Simulation summary

crystal; space group; system; measured; functional; remark; result
V2S3; R-3c; -; -; SCAN; doubtful: it includes the strain energy of another functional's geometry; energy of formation -1.0 eV/atom
Hf3Pt; Pm-3n; -; -; DFT (PBEsol); -; volume 19 Å³/atom
V2AuAl; I4/mmm, tetragonal; -; -; DFT (r2SCAN); -; energy of formation -0.3 eV/atom
HgZn7S7Se; P3m1, trigonal; -; -; PET-MAD-S 1.6 (machine-learned potential); -; "shear modulus (Hill average) 29.71 GPa; Young's modulus (Hill average) 78.09 GPa; elastic constant C11 109.6 GPa; elastic constant C12 52.52 GPa; elastic constant C13 42.87 GPa; elastic constant C33 136.0 GPa"
Co3Ni; P63/mmc; at 8 GPa; -; MEAM (force field); -; volume 11 Å³/atom
TaRe3S4Te4; Pm, monoclinic; -; -; r2SCAN+D3(BJ); -; volume 22 Å³/atom
IrMoO5; Pmma; -; -; revTPSS; -; density of states within about 0.4 eV of the Fermi level 0.362 states/eV per atom
B2 MnPd; Pm-3m; -1% biaxial strain in the (111) plane; unstrained MnPd (Pm-3m): a = 3.15 Å (diffraction); DFT (PBEsol); not the ground state; "lattice constant a 3.056 Å; density 9.392 g/cm³; mean distance to the nearest neighbour 2.636 Å; shortest distance from Mn to its first shell of neighbours 2.636 Å; longest distance from Mn to its first shell of neighbours 2.676 Å; strain normal to the (111) plane 0.689 %"
ScAg2GaS4; C2, monoclinic; C2 ordered phase; -; PET-MAD-S 1.6 (machine-learned potential); -; "shear modulus (Hill average) 12.53 GPa; Young's modulus (Hill average) 35.04 GPa; highest zone-centre vibration of the computed cell 377.6 cm⁻¹; energy relative to the I-4 order -1.361 meV/atom; Poisson's ratio (Hill average) 0.399; longitudinal speed of sound in a polycrystal 4.221 km/s"
CsYbS2; P6_3/mmc, hexagonal; -; -; DD-PBE0; 4f levels left out; calculated band gap 3.4 eV
Zn2Cd2SSe2Te; Amm2; -; -; B1WC; -; "onset of strong absorption (10 per μm) 3.225 eV; reflectance at 589 nm 20.48 %; refractive index at 589 nm 2.644; extinction coefficient at 589 nm 0.147; refractive index at 193 nm 2.061; extinction coefficient at 193 nm 2.148"
ReW3O12; Im-3m, cubic; -; -; PBEsol+U; -; density of states within about 0.4 eV of the Fermi level 0.124 states/eV per atom
Rb2BaSn2Se4; C2/m, monoclinic; -; -; SOGGA11-X; -; calculated band gap 2.5 eV
RuCoCu2Al6; P3m1, trigonal; -; -; AM05; -; energy of formation -0.4 eV/atom
Pt2AgAuGa4; Pm; +1% biaxial strain in the (010) plane; -; optB88-vdW; -; density of states within about 0.2 eV of the Fermi level 0.258 states/eV per atom
GaAl3BP5; R3m, rhombohedral; biaxially strained by +1% in the (10-10) plane; -; DFT (PBEsol); -; "hole mass (harmonic mean over directions) 0.304 m_e; energy relative to the unstrained cell 2.191 meV/atom; mean in-plane stress, positive in tension 1.895 GPa"